Simulation summary

When cubic ZrO2 (space group Fm-3m) is calculated with PBE, the atomic volume is 11.2 Å^3/atom. When it is measured, the volume is 10.99 Å³/atom (diffraction).
When MoAg (space group Cmmm) ((010) in-plane biaxial strain of -2.4%) is calculated with PW91 (remark: doubtful: it relaxed to a cell whose proportions differ from the given one's by over 8%), the atomic volume is 16.1 Å^3/atom.
We ran PET-OMat-S (machine-learned potential) on TaNbP2 (space group Pmm2) and found that its atomic volume is 16.1 Å^3/atom.
When Ga3AlAsP2Sb (space group Pm) is calculated with PBEsol, the atomic volume is 22.7 Å^3/atom.
When alpha-magnesium sulphate ((001) in-plane biaxial strain of -1%) is calculated with PET-MAD-S 1.6 (machine-learned potential), the atomic volume is 10.9 Å^3/atom. Experimentally, unstrained MgSO4 (Cmcm) has a volume of 10.96 Å³/atom (4 K, diffraction).
We ran GFN1-xTB (tight binding) on niobium metal (space group Fm-3m) and found that its atomic volume is 19.1 Å^3/atom. In the lab, Nb (Im-3m) shows a volume of 18.56 Å³/atom (diffraction).
When HfTiN2 (space group Pmmn) is calculated with PET-MAD-S 1.6 (machine-learned potential), the atomic volume is 10.7 Å^3/atom.
We ran PBEsol on iridium and found that its atomic volume is 14.1 Å^3/atom. As measured, Ir (Fm-3m) has a volume of 14.15 Å³/atom (diffraction).
We ran WC on body-centered tetragonal indium metal and found that its atomic volume is 25.5 Å^3/atom. Measurements on it find a volume of 26.02 Å³/atom (diffraction).
We ran PET-OMAD-S (machine-learned potential) on rock-salt YSb (space group Fm-3m) and found that its atomic volume is 28.6 Å^3/atom. Measurements on it find a volume of 29.28 Å³/atom (diffraction).
When TaAg3 (space group Pm-3m) is calculated with LDA, the atomic volume is 16.6 Å^3/atom.
We ran PBE+D3 on rhombohedral bismuth triselenide (pressure: 1.5 GPa) and found that its atomic volume is 28.2 Å^3/atom. Experiment gives Bi2Se3 (R-3m) at ambient pressure a volume of 28.38 Å³/atom (diffraction).
When palladium is calculated with PBEsol, the atomic volume is 14.5 Å^3/atom. Experimentally, Pd (Fm-3m) has a volume of 14.71 Å³/atom (diffraction).
When Sc3SnC (space group Pm-3m) is calculated with PBEsol, the atomic volume is 18.0 Å^3/atom.
We ran PET-OMat-S (machine-learned potential) on MnCo2 (space group P-3m1) and found that its atomic volume is 10.2 Å^3/atom.
When InAlSe2 (space group Cm) ([100] axis strained uniaxially by +2%) is calculated with PBE+D3(BJ), the atomic volume is 23.6 Å^3/atom.
When cesium hexaiodotellurate (space group Fm-3m) ([111] axis strained uniaxially by -1%) is calculated with LDA, the atomic volume is 40.4 Å^3/atom.
When WTiSi (space group Cmcm) is calculated with MACE-MPA-0 (machine-learned potential), the atomic volume is 14.9 Å^3/atom.
When Ga2Al2AsSb3 (space group Pm) is calculated with MACE-MPA-0 (machine-learned potential), the atomic volume is 28.1 Å^3/atom.
We ran SevenNet-l3i5 (machine-learned potential) on B2 MgAu (space group Pm-3m) and found that its atomic volume is 18.1 Å^3/atom. Experimentally, it has a volume of 17.48 Å³/atom (diffraction).
We ran PET-OMat-S (machine-learned potential) on TiCrSb (space group P-62m) and found that its atomic volume is 17.6 Å^3/atom.
When NaCuH2S2 (space group C2) is calculated with PBE, the atomic volume is 21.0 Å^3/atom.
We ran PET-OMat-S (machine-learned potential) on PbSnSeTe (space group P4/mmm) ((001) in-plane biaxial strain of +3.6%) and found that its atomic volume is 33.9 Å^3/atom.
We ran MACE-MPA-0 (machine-learned potential) on In2PSb (space group R3m) and found that its atomic volume is 31.2 Å^3/atom.
We ran PET-OMat-S (machine-learned potential) on GaAlPSb (space group Pmm2) and found that its atomic volume is 25.2 Å^3/atom.
When Hf2Si2SO7 (space group Cm) is calculated with r2SCAN, the atomic volume is 12.1 Å^3/atom.
We ran GFN1-xTB (tight binding) on GaB3N4 (space group Imm2) (pressure: 3 GPa) and found that its atomic volume is 10.1 Å^3/atom.
When SrGa2As2 (space group P21/c) ((001) in-plane biaxial strain of -2%) is calculated with MACE-MPA-0 (machine-learned potential), the atomic volume is 24.4 Å^3/atom.
We ran PBE on InGa3O6 (space group Cm) ((100) in-plane biaxial strain of +3.6%) and found that its atomic volume is 11.8 Å^3/atom.
We ran PBEsol on cubic germanium monotelluride and found that its atomic volume is 25.8 Å^3/atom. In the lab, it shows a volume of 27.27 Å³/atom (diffraction).
When Ni2MnIn (space group Fm-3m) is calculated with MACE-MPA-0 (machine-learned potential), the atomic volume is 14.0 Å^3/atom. Measurements on Ni2MnIn (Fm-3m) find a volume of 14.01 Å³/atom (diffraction).
When Al3P2As (space group P3m1) (-0.5% uniaxial strain along [0001]) is calculated with PBEsol, the atomic volume is 21.2 Å^3/atom.